First-principles data

## trigonal Cd2Mg6S5Te3 (space group P3m1, trigonal), under biaxial strain of -1% in the (0001) plane
DFT-HSE06 results
lattice constant a: 4.195 Å
lattice constant c: 28.04 Å
density: 3.550 g/cm³
mean distance to the nearest neighbour: 2.542 Å
shortest distance from Mg to its first shell of neighbours: 2.437 Å
longest distance from Mg to its first shell of neighbours: 2.792 Å

## monoclinic GeHfO8Zn4 (space group C2/m, monoclinic)
DFT-r2SCAN results
lattice constant a: 10.47 Å
lattice constant b: 5.939 Å
lattice constant c: 6.082 Å
density: 6.836 g/cm³
mean distance to the nearest neighbour: 1.955 Å
β of the conventional cell: 124.6 °

## monoclinic Au3Ni3Sn2 (space group Pm, monoclinic), under biaxial strain of +0.8% in the (001) plane
DFT-r2SCAN results
lattice constant a: 5.570 Å
lattice constant b: 4.251 Å
lattice constant c: 5.561 Å
density: 13.21 g/cm³
mean distance to the nearest neighbour: 2.625 Å
shortest distance from Sn to its first shell of neighbours: 2.559 Å

## TiNiCo2 (space group P4/mmm), at 5 GPa
DFT-PBEsol results
lattice constant a: 3.524 Å
lattice constant c: 3.509 Å
density: 8.553 g/cm³
mean distance to the nearest neighbour: 2.487 Å
shortest distance from Co to its first shell of neighbours: 2.487 Å
longest distance from Co to its first shell of neighbours: 2.492 Å

## B1 OZn, uniaxial strain ε = -1% along [111]
DFT-HSE06 results
lattice constant a: 4.268 Å
density: 6.952 g/cm³
mean distance to the nearest neighbour: 2.134 Å
shortest distance from Zn to its first shell of neighbours: 2.134 Å
longest distance from Zn to its first shell of neighbours: 2.134 Å
mean transverse strain: 0.279 %
observed: unstrained OZn (NaCl type, Fm-3m): a = 4.28 Å; unstrained OZn (rock salt, Fm-3m): density 6.91 g/cm³

## tetragonal Pt8Ti (space group I4/mmm, tetragonal), uniaxial strain ε = +1% along [001]
DFT-r2SCAN results
lattice constant a: 8.327 Å
lattice constant c: 3.954 Å
density: 19.48 g/cm³
mean distance to the nearest neighbour: 2.721 Å
shortest distance from Ti to its first shell of neighbours: 2.737 Å
longest distance from Ti to its first shell of neighbours: 2.749 Å
observed: unstrained Pt8Ti (I4/mmm): a = 8.312, c = 3.897 Å (diffraction)

## PtMn (space group P4/mmm)
DFT-PBEsol results
remark: doubtful: the run may have ended in a false, metastable or unconverged electronic or spin state
lattice constant a: 2.741 Å
lattice constant c: 3.714 Å
density: 14.88 g/cm³
mean distance to the nearest neighbour: 2.684 Å
observed: a = 2.726, c = 3.712 Å (diffraction)

## orthorhombic MoNb15 (space group Cmmm, orthorhombic)
DFT-r2SCAN results
lattice constant a: 6.588 Å
lattice constant b: 9.266 Å
lattice constant c: 9.329 Å
density: 8.686 g/cm³
mean distance to the nearest neighbour: 2.826 Å

## rhombohedral B4InN2P3 (space group R3m, rhombohedral)
r2SCAN+rVV10 results
lattice constant a: 2.899 Å
lattice constant c: 46.09 Å
density: 4.142 g/cm³
mean distance to the nearest neighbour: 1.814 Å

## 2H-NbS2 (space group P63/mmc, hexagonal), under biaxial strain of +1.5% in the (0001) plane
r2SCAN+D3(BJ) results
lattice constant a: 3.381 Å
lattice constant c: 11.85 Å
density: 4.448 g/cm³
mean distance to the nearest neighbour: 2.482 Å
shortest distance from S to its first shell of neighbours: 2.482 Å
longest distance from S to its first shell of neighbours: 2.482 Å
observed: unstrained NbS2 (hexagonal, P63/mmc): density 4.41 g/cm³; unstrained NbS2 (hexagonal, two-layer, P63/mmc): a = 3.31, c = 11.89 Å

## Cd4SSe2Te (space group P-4m2), -1% uniaxial strain along [001]
DFT-HSE06 results
lattice constant a: 4.403 Å
lattice constant c: 12.17 Å
density: 5.399 g/cm³
mean distance to the nearest neighbour: 2.651 Å
shortest distance from Cd to its first shell of neighbours: 2.581 Å
longest distance from Cd to its first shell of neighbours: 2.801 Å

## CuZnGaSe3 (space group P1), Cm order with 71% unlike pairs
DFT-r2SCAN results
lattice constant a: 3.973 Å
lattice constant b: 5.633 Å
lattice constant c: 6.871 Å
density: 5.436 g/cm³
mean distance to the nearest neighbour: 2.404 Å

## orthorhombic AlCuTi2 (space group Pmmm, orthorhombic), at 16 GPa
DFT-r2SCAN results
lattice constant a: 2.762 Å
lattice constant b: 3.834 Å
lattice constant c: 10.23 Å
density: 5.707 g/cm³
mean distance to the nearest neighbour: 2.498 Å
shortest distance from Ti to its first shell of neighbours: 2.428 Å

## orthorhombic Ag2GeSSe2 (space group Cmc21, orthorhombic)
DFT-r2SCAN results
lattice constant a: 12.28 Å
lattice constant b: 7.226 Å
lattice constant c: 6.594 Å
density: 5.432 g/cm³
mean distance to the nearest neighbour: 2.387 Å

## tetragonal MgSi2SrZn (space group I-4m2, tetragonal)
DFT-r2SCAN results
lattice constant a: 4.387 Å
lattice constant c: 10.72 Å
density: 3.759 g/cm³
mean distance to the nearest neighbour: 2.686 Å

## CaNiSn (space group P4/nmm), +1% uniaxial strain along [001]
DFT-r2SCAN results
lattice constant a: 4.440 Å
lattice constant c: 6.872 Å
density: 5.332 g/cm³
mean distance to the nearest neighbour: 2.746 Å
shortest distance from Ca to its first shell of neighbours: 3.078 Å
longest distance from Ca to its first shell of neighbours: 3.446 Å

## monoclinic Al4Ni7Pt (space group Pm, monoclinic)
DFT-r2SCAN results
lattice constant a: 5.028 Å
lattice constant b: 3.771 Å
lattice constant c: 7.406 Å
density: 8.443 g/cm³
mean distance to the nearest neighbour: 2.410 Å
β of the conventional cell: 90.62 °

## cubic CrIr7 (space group Fm-3m, cubic), under biaxial strain of +1.5% in the (111) plane
DFT-PBEsol results
lattice constant a: 7.678 Å
density: 20.52 g/cm³
mean distance to the nearest neighbour: 2.695 Å
shortest distance from Cr to its first shell of neighbours: 2.695 Å
longest distance from Cr to its first shell of neighbours: 2.734 Å
strain normal to the (111) plane: -0.709 %

## hexagonal SZn (space group P63mc, hexagonal), uniaxial strain ε = +1.5% along [1-100]
DFT-r2SCAN results
lattice constant a: 3.848 Å
lattice constant c: 49.63 Å
density: 4.110 g/cm³
mean distance to the nearest neighbour: 2.335 Å
shortest distance from S to its first shell of neighbours: 2.333 Å
longest distance from S to its first shell of neighbours: 2.349 Å
observed: unstrained SZn (16-layer polytype, P63mc): a = 3.82, c = 50.08 Å (diffraction); unstrained SZn (α, hexagonal, P63mc): density 3.98 g/cm³

## orthorhombic CN6O (space group Pnma, orthorhombic), at 1 GPa
r2SCAN+D3(BJ) results
lattice constant a: 5.277 Å
lattice constant b: 5.391 Å
lattice constant c: 13.55 Å
density: 1.931 g/cm³
mean distance to the nearest neighbour: 1.180 Å
shortest distance from O to its first shell of neighbours: 1.217 Å
observed: CN6O (Pnma): a = 5.431, b = 5.797, c = 13.8 Å (150 K, diffraction, on the paper's own axes)

## rhombohedral MoNbS2Se2 (space group R3m, rhombohedral), at 3 GPa
r2SCAN+rVV10 results
lattice constant a: 3.295 Å
lattice constant c: 36.17 Å
density: 6.020 g/cm³
mean distance to the nearest neighbour: 2.470 Å
mean distance from the Mo site to its 6 nearest neighbours: 2.473 Å

## hexagonal AlTiZn (space group P63/mmc, hexagonal)
DFT-r2SCAN results
lattice constant a: 4.251 Å
lattice constant c: 5.867 Å
density: 5.072 g/cm³
mean distance to the nearest neighbour: 2.589 Å

## tetragonal Hf2InV (space group P4/mmm, tetragonal), under biaxial strain of -0.5% in the (001) plane
DFT-r2SCAN results
lattice constant a: 3.371 Å
lattice constant c: 6.888 Å
density: 11.09 g/cm³
mean distance to the nearest neighbour: 2.887 Å
shortest distance from Hf to its first shell of neighbours: 2.829 Å
longest distance from Hf to its first shell of neighbours: 3.371 Å

## triclinic C8CrTa4WZr2 (space group P-1, triclinic), under biaxial strain of -1.5% in the (001) plane
DFT-r2SCAN results
lattice constant a: 5.412 Å
lattice constant b: 6.241 Å
lattice constant c: 6.359 Å
density: 11.64 g/cm³
mean distance to the nearest neighbour: 2.175 Å
shortest distance from Ta to its first shell of neighbours: 2.141 Å

## Cu5Sn (space group Cmmm), at 12 GPa
DFT-r2SCAN results
lattice constant a: 3.740 Å
lattice constant b: 10.56 Å
lattice constant c: 3.724 Å
density: 9.856 g/cm³
mean distance to the nearest neighbour: 2.508 Å
shortest distance from Sn to its first shell of neighbours: 2.611 Å

## Ba3ZrTi2O9 (space group Amm2)
DFT-r2SCAN results
lattice constant a: 4.089 Å
lattice constant b: 5.741 Å
lattice constant c: 17.22 Å
density: 6.103 g/cm³
mean distance to the nearest neighbour: 2.156 Å
shortest distance from Zr to its first shell of neighbours: 2.045 Å

## monoclinic GeInSb (space group Cm, monoclinic)
DFT-PBEsol results
lattice constant a: 6.373 Å
lattice constant b: 5.669 Å
lattice constant c: 8.219 Å
density: 7.113 g/cm³
mean distance to the nearest neighbour: 2.811 Å
β of the conventional cell: 103.5 °

## triclinic Ag2CaPbSSe3 (space group P1, triclinic), at 0.5 GPa
DFT-PBEsol results
lattice constant a: 5.892 Å
lattice constant b: 6.160 Å
lattice constant c: 6.248 Å
density: 6.317 g/cm³
mean distance to the nearest neighbour: 2.578 Å
shortest distance from Se to its first shell of neighbours: 2.536 Å

## tetragonal AsMnSr (space group P4/nmm, tetragonal), at 4.5 GPa
DFT-PBEsol results
lattice constant a: 3.851 Å
lattice constant c: 8.147 Å
density: 5.979 g/cm³
mean distance to the nearest neighbour: 2.595 Å

## orthorhombic AlBiGaN (space group Pmn21, orthorhombic), under biaxial strain of +3.6% in the (010) plane
r2SCAN+D3(BJ) results
lattice constant a: 3.306 Å
lattice constant b: 9.190 Å
lattice constant c: 5.439 Å
density: 6.425 g/cm³
mean distance to the nearest neighbour: 2.133 Å
shortest distance from N to its first shell of neighbours: 1.875 Å

## orthorhombic Al4CO4 (space group Cmc21, orthorhombic)
DFT-r2SCAN results
lattice constant a: 5.735 Å
lattice constant b: 8.533 Å
lattice constant c: 9.090 Å
density: 2.746 g/cm³
mean distance to the nearest neighbour: 1.799 Å
observed: a = 5.76, b = 8.537, c = 9.121 Å (diffraction, on the paper's own axes)

## PbGe3 (space group P-4m2), -0.5% biaxial strain in the (110) plane
DFT-r2SCAN results
lattice constant a: 4.223 Å
lattice constant c: 6.044 Å
density: 6.549 g/cm³
mean distance to the nearest neighbour: 2.555 Å
shortest distance from Ge to its first shell of neighbours: 2.511 Å
longest distance from Ge to its first shell of neighbours: 2.688 Å